Crystal; Symmetry; System; Method; Remark; Result; experiment
(100) Pd8Cu2In surface; C2/m, no. 12; 13.2 Å thick film; HSE06; doubtful: it includes the strain energy of another functional's geometry; surface energy γ 1.53 J/m2; -
(101) Ti3Nb2Ru5 surface; P4/mmm, no. 123; 9.0 Å thick film; r2SCAN; -; surface energy γ 2.88 J/m2; -
Bi2OS2; C2/m; -; HSE06+D3; -; atomic volume 23.4 Å3/atom; -
(100) BaCuBiAs surface; P4/nmm, no. 129; 10.9 Å thick film; r2SCAN; -; WF 3.80 eV; -
Ag8In2Ga; C2/m, no. 12; -; MACE-MPA-0 (machine-learned potential); -; atomic volume 18.6 Å3/atom; -
CsBC2F8; P2_1/m, no. 11; -; CAM-B3LYP; -; "calculated maximum gap around the Fermi energy 11.72 eV; calculated HOMO-LUMO gap 11.72 eV"; -
Ga2AlPSb2; I-4m2, no. 119; -; r2SCAN; -; "a 4.181 angstrom; cell parameter along the c axis 17.83 angstrom"; -
FrLi2As; -; (010) surface slab, roughly 14 angstroms thick, using the ordered phase's crystallographic axes, outermost lithium atoms replaced by indium; r2SCAN; -; electron affinity 3.15 eV; -
Y2SnC; P6_3/mmc, no. 194; -; LDA; doubtful: it includes the strain energy of another functional's geometry; E_f -0.57 eV atom⁻¹; -
PdTeO3; C2/m, no. 12; -; HSE06; -; calculated E_gap 2.46 eV; -
(100) LaRu2Ge2 surface; I4/mmm, no. 139; 8.5 Å thick film; WC; -; electronic density of states near the Fermi level (within about 0.2 eV) 0.896 states/eV per atom; -
ordered CuAl0.25Ga0.75Te2; C2, no. 5; -; PBEsol; -; "hole effective mass (harmonic mean over directions) 0.141 m₀; formation energy referenced to the I-42d phases of CuGaTe2 and CuAlTe2 0.344 meV atom⁻¹"; -
(010) Zr2TiN surface; Immm, no. 71; 6.1 Å thick film; r2SCAN; -; WF 3.24 eV; -
V2MoMn; P4/mmm; Fe substituting for Mn, 1 in 8; PET-OMat-S (machine-learned potential); -; substitution energy 0.12 eV; -
(110) V2MoCr surface; Fm-3m, no. 225; 10.5 Å thick film; PBEsol; -; electronic density of states near the Fermi level (within about 0.2 eV) 1.003 states/eV per atom; -
Rh8Ni; I4/mmm; (001) surface, 3.8 Å film; r²SCAN+SOC; -; WF 5.19 eV; -
orthorhombic TiNiSi; Pnma, no. 62; neutral vacancy on the silicon sublattice, 24-atom cell, chemical potentials of the pure elements; PBEsol; -; E_form 3.95 eV; -
Ir2RhCo3; P3m1, no. 156; -; MACE-MPA-0 (machine-learned potential); without LO-TO splitting; highest phonon wavenumber at q = 0 (without LO–TO splitting) 233 1/cm; -
(110) PtAgCu2 surface; P4/mmm, no. 123; 3.9 Å thick film; PBEsol; -; surface energy γ 1.78 J/m2; -
YZrSb; I4/mmm, no. 139; -; r2SCAN; -; "a 4.277 angstrom; cell parameter along the c axis 16.66 angstrom; crystallographic density Dx 6.579 g/cm³; average nearest-neighbour interatomic distance 3.071 angstrom; Sb–neighbour distance averaged over the 9 closest atoms 3.103 angstrom"; a = 4.245 Å (powder X-ray diffraction)
HgZn6S5Se2; R3m; neutral Se-on-S antisite (site 2 of 5), 42-atom cell, from the pure elements; r2SCAN; -; E_form 0.29 eV; -
CaAu2Ge2; I4/mmm, no. 139; neutral calcium-on-gold antisite, 25-atom cell, chemical potentials of the pure elements; BEEF-vdW; doubtful: it includes the strain energy of another functional's geometry; E_form 0.01 eV; -
Au3In5Sb; Imm2; (010) surface, 20.9 Å film; WC; -; electronic density of states near the Fermi level (within about 0.2 eV) 0.391 states/eV per atom; -
(0001) Mn3Ga4 surface; R-3m, no. 166; 6.5 Å thick film; r2SCAN; doubtful: the cells may be in different spin or electronic states, so their differences needn't come from the stated change; magnetic moment 1.53 μB/atom; -